Computed values

Calculations on a neutral Ba interstitial in Ba4SrAu2O8 (space group I4/mmm) (30-atom cell) with DFT-PBEsol (remark: doubtful: the moment doesn't fit the electron count, so bands are partly filled on this k-mesh) yield a total spin moment per cell of 1.778 Bohr magnetons and a largest on-site spin moment of 0.346 Bohr magnetons.

With DFT-r2SCAN, we obtain for SrPtSb (space group P-6m2) a unit-cell edge length a of 4.531 Å and a c lattice constant of 4.540 Å. As measured, SrPtSb (P-6m2) has a = 4.504, c = 4.507 Å (ordered AlB2 type).

With DFT-r2SCAN, we obtain for Sr6Cu5AgZn6 (space group P-6) a cell volume per atom of 23 Å^3/atom.

With DFT-PBEsol, we obtain for CaAgCu3Ni (space group Cm) a bulk modulus of 114 GPa.

With r2SCAN+D3(BJ), we obtain for a sheet of HfTiSnS6 (space group R3) (1 layer) (remark: doubtful) a cleavage energy of 0.3 J m-2.

Calculations on the (010) TiCoNi4Al4 surface (space group Cm) (film thickness 8.1 Å) with DFT-r2SCAN yield a surface formation energy of 1.9 J m-2.

Calculations on a neutral Ge vacancy (site 3 of 15) in Ge15C (space group P1) (32-atom cell, Ge-rich) with PET-OMAD-S (machine-learned potential) yield a formation energy of 1.7 eV.

Calculations on an arsenic substitutional on oxygen (As_{O}) (site 3 of 4) in SrBi2O4 (space group C2/m) (1/16 substitution) with HSE06+D3(BJ) (remark: doubtful) yield a calculated widest band gap in the vicinity of the Fermi level of 0.993 eV.

With SevenNet-0 (machine-learned potential), we obtain for Mg5In (space group Amm2) a cell volume per atom of 23 Å^3/atom.

Calculations on HfNb2Zr3GeSi2 (space group Amm2) with r2SCAN+rVV10 (remark: doubtful: it includes the strain energy of another functional's geometry) yield a mixing energy relative to Hf3Zr3GeSi2 and Nb3Zr3GeSi2 in the P-62m structure of -12.85 meV/atom.

With MS1, we obtain for a tin substitutional on gallium (Sn_{Ga}) in AgZn2GaSe4 (space group Pm) (1/4 substitution) a total spin moment per cell of 0.986 Bohr magnetons and a largest on-site spin moment of 0.184 Bohr magnetons.

Calculations on Hf5RhSb2 (space group I4/mcm) with SOGGA (remark: doubtful: it includes the strain energy of another functional's geometry) yield an E_f of -0.6 eV per atom.

With DFT-PBEsol, we obtain for a (10-10) film of Sr3PdSn3Bi2 (about 14 Å thick (on the ordered crystal's own axes), with Ca for the outermost Sr) an E_vac − E_F of 3.4 eV.

With r2SCAN+rVV10, we obtain for La5NS4 (space group I4/mmm) a DOS within ~0.2 eV of E_F of 0.436 states/eV per atom.

With SCAN+rVV10, we obtain for a neutral gallium vacancy (V_{Ga}) in InGaAl2N4 (space group Amm2) (cell size N_atoms = 32) a total spin moment per cell of 3.001 Bohr magnetons and a largest on-site spin moment of 0.524 Bohr magnetons.

With DFT-r2SCAN, we obtain for La4Zn4Al3In (space group Pm) a theoretical density of 5.920 g/cc, a mean distance to the closest neighbouring atom of 2.844 Å, a unit-cell edge length a of 7.752 Å, a lattice constant b of 4.698 Å, a c lattice constant of 7.804 Å and a conventional unit cell angle β of 91.26 deg.

With DFT-r2SCAN, we obtain for the (10-10) CrIr5 surface (space group P-62m) (film thickness 4.1 Å) a total magnetic moment per atom of 0.5 μB/atom.

With PBEsol+SOC, we obtain for the (110) NbCr surface (space group Pm-3m) (film thickness 4.3 Å) a calculated electronic band gap of 0.0 eV.

With DFT-PBEsol, we obtain for a neutral cobalt-on-zirconium antisite (Co_{Zr}) (next to 12 Co and 4 Zr) in Zr3Co8Zn (space group Cm) (36-atom supercell, referenced to the pure elements) (remark: doubtful: it relaxed to a cell whose proportions differ from the given one's by over 8%) a formation energy of 1.5 eV.

Calculations on a boron substitutional on carbon (B_{C}) in tetragonal YC2 (1/16 substitution) with DFT-r2SCAN yield a DOS within ~0.4 eV of E_F of 0.246 states/eV per atom.

Calculations on the (100) Pu2Ni2Sn surface (space group P4/mbm) (film thickness 7.0 Å) with DFT-PBEsol (remark: not the ground state) yield an E_vac − E_F of 3.0 eV.

Calculations on a neutral nickel-on-arsenic antisite (Ni_{As}) in Rb2NiAs2 (space group Cmcm) (cell size N_atoms = 30) with DFT-r2SCAN (remark: doubtful) yield a total spin moment per cell of 1 Bohr magnetons.

With GFN1-xTB (tight binding), we obtain for rock-salt AlAs (space group Fm-3m) a cell volume per atom of 17 Å^3/atom. In the lab, AlAs (F-43m) shows a volume of 22.67 Å³/atom (diffraction).

With DFT-PBEsol, we obtain for Mn2Fe3Co2 (space group C2/m) (remark: without LO-TO splitting) an ω_max(Γ) of 317 cm⁻¹.

With r2SCAN+SOC, we obtain for the (001) Sc3GeTe2 surface (space group Fddd) (film thickness 18.0 Å) an E_vac − E_F of 3.7 eV.

With DFT-HSE06, we obtain for a neutral titanium-on-manganese antisite (Ti_{Mn}) in TiMo2Mn (space group F-43m) (32-atom supercell, referenced to the pure elements) (remark: doubtful: it includes the strain energy of another functional's geometry) a formation energy of -2.1 eV.

With DFT-PBEsol, we obtain for an antimony substitutional on tellurium (Sb_{Te}) (site 1 of 3) in MgCd5Te6 (space group P-4m2) (1/12 substitution) a ΔE_sub of 1.6 eV.

Calculations on an indium substitutional on palladium (In_{Pd}) in CaPdRuGe2 (space group I-4m2) (1/5 substitution) with r2SCAN+rVV10+SOC yield a ΔE_sub of 2.3 eV.

Calculations on Cu2AgZn4 (space group C2/m) with DFT (LDA) yield a DOS within ~0.4 eV of E_F of 0.244 states/eV per atom.

With DFT-r2SCAN, we obtain for Al substituting for Sn in Nb5Sn (space group C2/m) (1 in 4) a ΔE_sub of 0.0 eV.

Calculations on MgCu2SiSSe3 (space group Cm) with PBEsol+D3 (remark: doubtful: it includes the strain energy of another functional's geometry) yield an E_f of -0.5 eV per atom.

With vdW-DF-cx, we obtain for Fe6AlGe (space group P-6m2) a DOS within ~0.4 eV of E_F of 0.785 states/eV per atom, a spin polarization around the Fermi energy of -26.62 % and a largest on-site spin moment of 2.226 Bohr magnetons.